Ir3Ga5 (P-4n2): calculated and measured properties

Volume
- expt.: 15.05 Å³/atom (diffraction)
- calculated, r2SCAN: 15.08 Å³/atom